{"formula": "SnCN2", "sg": "P6_3/mmc", "xc": "vdW-DF3-opt1", "density of electronic states g(E) within roughly 0.2 eV on either side of the Fermi level [states/eV per atom]": 0.056}
{"formula": "InAlPAs", "sg": "P3m1", "case": "lattice fixed to that of InAlPSb", "xc": "PET-OMat-S (machine-learned potential)", "bulk modulus B_0 [GPa]": 35}
{"formula": "MgPb2ZnTe4", "sg": "I-4", "xc": "TASK", "conduction-band effective mass [m_e]": 0.47}
{"formula": "Na2TlNbO4", "sg": "I-42m", "xc": "HSE06+BSE", "E_b^exc of the direct-exciton ground state [eV]": 0.642, "energy of the first bright exciton [eV]": 4.073, "BSE refractive index at 589 nm": 2.174}
{"formula": "InGa2Al3Sb6", "sg": "R3", "xc": "HSE06", "calculated minimum direct energy gap [eV]": 0.955}
{"formula": "Sc5IrGa2", "sg": "I4/mmm", "xc": "r2SCAN", "calculated bandgap [eV]": 0.00}
{"formula": "In5P4As", "sg": "R-3m", "xc": "HSE06", "remark": "doubtful: it includes the strain energy of another functional's geometry", "formation energy [eV atom⁻¹]": -0.03}
{"formula": "Mg3HgTi4N8", "sg": "P1", "xc": "vdW-DF2", "calculated minimum direct energy gap [eV]": 2.170}
{"formula": "AuCuBr6", "sg": "R-3", "case": "ε_biax = -1% in the (0001) plane", "xc": "PET-OMat-S (machine-learned potential)", "volume per atom [Å3/atom]": 28.2}
{"formula": "LaN2", "sg": "Fm-3m", "xc": "RPA@r2SCAN", "formation energy [eV atom⁻¹]": 0.44}
{"formula": "InGaZnO4", "sg": "R3m", "case": "shear strain of +4.5% between the [11-20] and [1-100] directions", "xc": "TPSSh", "calculated minimum direct energy gap [eV]": 2.228, "lab value": "unstrained InGaZnO4 (R-3m): band gap = 3.27 eV (powder, optical gap)"}
{"formula": "Zr3NbTi2Ge4", "sg": "Amm2", "case": "ε_biax = -1.6% in the (100) plane", "xc": "r2SCAN", "volume per atom [Å3/atom]": 17.6}
{"formula": "low-cristobalite AlPO4", "xc": "HSE06@PBE", "calculated bandgap [eV]": 7.49, "lab value": "AlPO4 (phase not stated): optical gap = 8.1 eV"}
{"formula": "Ba3SrNb2O9", "sg": "P63/mmc", "case": "+3% biaxial strain in the (0001) plane", "xc": "PBE0@PBE", "calculated bandgap [eV]": 5.81}
{"formula": "Cs3MoO3H3", "sg": "R3", "xc": "HSE06", "conduction-band effective mass [m_e]": 1.01}
{"formula": "Cs3NbSe2Te2", "sg": "Fmm2", "xc": "PBEsol", "hole conductivity effective mass (directional harmonic mean) [m_e]": 1.215}